Simulation summary

- Au2TiIn [Fm-3m, no. 225]: r²SCAN elastic shear modulus 28.5 GPa, Young modulus 79.9 GPa, ν 0.40, calculated density 12.8 g/cm^3, bulk modulus 133 GPa, universal anisotropy index (5G_V/G_R + K_V/K_R − 6) 7.4
- Hf2(CN2)N2 [P-3m1, no. 164]: r²SCAN elastic shear modulus 32.1 GPa, Young modulus 90.8 GPa, ν 0.42, calculated density 8.21 g/cm^3, bulk modulus 178 GPa, universal anisotropy index (5G_V/G_R + K_V/K_R − 6) 3.6
- pyrite-type palladium diarsenide: r²SCAN elastic shear modulus 65.3 GPa, Young modulus 166 GPa, ν 0.27, calculated density 7.77 g/cm^3, bulk modulus 122 GPa, universal anisotropy index (5G_V/G_R + K_V/K_R − 6) 0.59; vs experiment: density = 7.9 g/cm³
- Sm3SbO3 [C2/m, no. 12]: r²SCAN elastic shear modulus 43.9 GPa, Young modulus 115 GPa, ν 0.31, calculated density 7.37 g/cm^3, bulk modulus 99.4 GPa, universal anisotropy index (5G_V/G_R + K_V/K_R − 6) 0.11
- Zr3TiZn4 [P4/mmm]: r²SCAN elastic shear modulus 53.2 GPa, Young modulus 138 GPa, ν 0.30, calculated density 6.89 g/cm^3, bulk modulus 113 GPa, universal anisotropy index (5G_V/G_R + K_V/K_R − 6) 1.7
- In7RhGeO8 [F-43m, no. 216]: r²SCAN elastic shear modulus 51.7 GPa, Young modulus 137 GPa, ν 0.32, calculated density 7.05 g/cm^3, bulk modulus 129 GPa, universal anisotropy index (5G_V/G_R + K_V/K_R − 6) 0.64
- NaTbO2 [I41/amd, no. 141]: r²SCAN elastic shear modulus 62.1 GPa, Young modulus 156 GPa, ν 0.26, calculated density 6.46 g/cm^3, bulk modulus 96.0 GPa, universal anisotropy index (5G_V/G_R + K_V/K_R − 6) 0.67
- La2ScAlS6 [P21/c, no. 14]: r²SCAN elastic shear modulus 38.9 GPa, Young modulus 101 GPa, ν 0.30, calculated density 4.14 g/cm^3, bulk modulus 82.8 GPa, universal anisotropy index (5G_V/G_R + K_V/K_R − 6) 0.30
- MoPd12Sn3 [P4/mmm, no. 123]: r²SCAN elastic shear modulus 67.5 GPa, Young modulus 180 GPa, ν 0.33, calculated density 11.4 g/cm^3, bulk modulus 176 GPa, universal anisotropy index (5G_V/G_R + K_V/K_R − 6) 0.21
- CaY7 [Fm-3m]: r²SCAN elastic shear modulus 23.7 GPa, Young modulus 58.5 GPa, ν 0.23, calculated density 3.96 g/cm^3, bulk modulus 36.3 GPa, universal anisotropy index (5G_V/G_R + K_V/K_R − 6) 1.4
- MnO(OH) (manganese(III) oxyhydroxide) [Pnma, no. 62]: r²SCAN+U elastic shear modulus 58.0 GPa, Young modulus 145 GPa, ν 0.25, calculated density 4.12 g/cm^3, bulk modulus 90.2 GPa, universal anisotropy index (5G_V/G_R + K_V/K_R − 6) 0.78; vs experiment: density = 4140 kg/m³ (groutite, α), bulk modulus = 84 GPa (powder, energy-dispersive XRD in a multi-anvil press)
- K3NaZr2Te6 [C2/m, no. 12]: r²SCAN+rVV10 elastic shear modulus 17.9 GPa, Young modulus 44.7 GPa, ν 0.24, calculated density 4.54 g/cm^3, bulk modulus 29.1 GPa, universal anisotropy index (5G_V/G_R + K_V/K_R − 6) 0.76